Calculated properties

We ran DFT (r2SCAN) on PbRuBa2S6 (P4/mmm) (at 1 GPa) and found that its a is 4.986 Å, its c-axis lattice parameter is 9.997 Å, its density is 5.181 g cm⁻³, its mean nearest-neighbor separation is 2.621 Å, its shortest Ru–X distance (X in the first shell) is 2.293 Å and its d_max from Ru to its first coordination shell is 2.493 Å.

When Cu3Ag3P2S8 (P1) is calculated with hybrid DFT (HSE06), the a is 6.290 Å, the length of lattice vector b is 6.418 Å, the c-axis lattice parameter is 7.748 Å, the density is 4.421 g cm⁻³ and the mean nearest-neighbor separation is 2.194 Å.

We ran DFT (r2SCAN) on ZnCdCa2Se4 (Fmm2) and found that its a is 8.734 Å, its length of lattice vector b is 8.740 Å, its c-axis lattice parameter is 12.69 Å, its density is 3.937 g cm⁻³ and its mean nearest-neighbor separation is 2.597 Å.

When CoTeMoO6 (P21212) is calculated with r2SCAN+rVV10 (remark: not the ground state), the a is 5.042 Å, the length of lattice vector b is 5.211 Å, the c-axis lattice parameter is 8.747 Å, the density is 5.469 g cm⁻³ and the mean nearest-neighbor separation is 1.849 Å. When it is measured, a = 5.255, b = 5.065, c = 8.859 Å (powder X-ray diffraction, on the paper's own axes).

When PtFe7 (Cmmm) (ε_biax = -1% in the (010) plane) is calculated with DFT (PBEsol), the a is 2.824 Å, the length of lattice vector b is 4.171 Å, the c-axis lattice parameter is 15.74 Å, the density is 10.50 g cm⁻³, the mean nearest-neighbor separation is 2.386 Å and the shortest Fe–X distance (X in the first shell) is 2.362 Å.

When tricalcium tungstate (Fm-3m) (at 3 GPa) is calculated with DFT (r2SCAN), the a is 8.140 Å, the density is 4.927 g cm⁻³ and the mean nearest-neighbor separation is 2.124 Å.

We ran HSE06+D3 on C12H12N2Te2 (P-1) and found that its a is 6.778 Å, its length of lattice vector b is 7.723 Å, its c-axis lattice parameter is 7.708 Å, its density is 2.225 g cm⁻³, its mean nearest-neighbor separation is 1.216 Å and its shortest Te–X distance (X in the first shell) is 2.117 Å.

We ran DFT (r2SCAN) on Ru4CoPtAl6 (P4/mmm) (+1% biaxial strain in the (001) plane) and found that its a is 3.013 Å, its c-axis lattice parameter is 17.55 Å, its density is 8.547 g cm⁻³, its mean nearest-neighbor separation is 2.561 Å, its shortest Pt–X distance (X in the first shell) is 2.673 Å and its d_max from Pt to its first coordination shell is 3.013 Å.

We ran r2SCAN+D3(BJ) on C4H6N4O3S2 (P-1) and found that its a is 5.238 Å, its length of lattice vector b is 8.816 Å, its c-axis lattice parameter is 9.224 Å, its density is 1.857 g cm⁻³, its mean nearest-neighbor separation is 1.223 Å and its shortest H–X distance (X in the first shell) is 1.021 Å. As measured, it has a = 5.318, b = 9.065, c = 9.43 Å (single crystal, single-crystal X-ray diffraction, on the paper's own axes).

When C4H7I2NTe2 (Cc) (under uniaxial strain of +3.6% in the [001] direction) is calculated with hybrid DFT (HSE06), the a is 19.01 Å, the length of lattice vector b is 6.425 Å, the c-axis lattice parameter is 14.08 Å, the density is 3.066 g cm⁻³, the mean nearest-neighbor separation is 1.478 Å and the shortest I–X distance (X in the first shell) is 2.776 Å.

When TaNiPt (C2/m) (at 1.5 GPa) is calculated with DFT (r2SCAN), the a is 4.686 Å, the length of lattice vector b is 8.227 Å, the c-axis lattice parameter is 9.132 Å, the density is 16.40 g cm⁻³, the mean nearest-neighbor separation is 2.579 Å and the shortest Ta–X distance (X in the first shell) is 2.502 Å.

We ran DFT (PBEsol) on Fe7Ni (Pmmm) (+1% biaxial strain in the (100) plane) and found that its a is 2.771 Å, its length of lattice vector b is 3.993 Å, its c-axis lattice parameter is 7.999 Å, its density is 8.436 g cm⁻³, its mean nearest-neighbor separation is 2.424 Å and its shortest Ni–X distance (X in the first shell) is 2.430 Å.

When scandium(III) selenide (R-3) is calculated with DFT (r2SCAN), the a is 6.697 Å, the c-axis lattice parameter is 19.12 Å, the density is 4.385 g cm⁻³ and the mean nearest-neighbor separation is 2.681 Å. As measured, Sc2Se3 (Sc2S3 type, orthorhombic, Fddd) has a density of 4.55 g/cm³ (298 K).

We ran DFT (PBEsol) on Ag2GeS3 (Cc) and found that its a is 6.702 Å, its length of lattice vector b is 12.10 Å, its c-axis lattice parameter is 6.663 Å, its density is 4.937 g cm⁻³, its mean nearest-neighbor separation is 2.308 Å and its ∠(a, c) of the conventional cell is 106.8 deg. Experiment gives Ag2GeS3 (orthorhombic, Cmc21) a density of 4.828 g/cm³ (calculated from lattice parameters, X-ray).

When Ta2SrSb2O11 (Cm) is calculated with DFT (r2SCAN), the a is 9.328 Å, the length of lattice vector b is 5.879 Å, the c-axis lattice parameter is 9.351 Å, the density is 5.825 g cm⁻³, the mean nearest-neighbor separation is 1.914 Å and the ∠(a, c) of the conventional cell is 105.0 deg.

When InZnCe (P63/mmc) (ε_biax = +0.75% in the (11-20) plane) is calculated with DFT (PBEsol), the a is 4.787 Å, the c-axis lattice parameter is 6.901 Å, the density is 7.816 g cm⁻³, the mean nearest-neighbor separation is 2.912 Å, the shortest Ce–X distance (X in the first shell) is 3.242 Å and the d_max from Ce to its first coordination shell is 3.451 Å.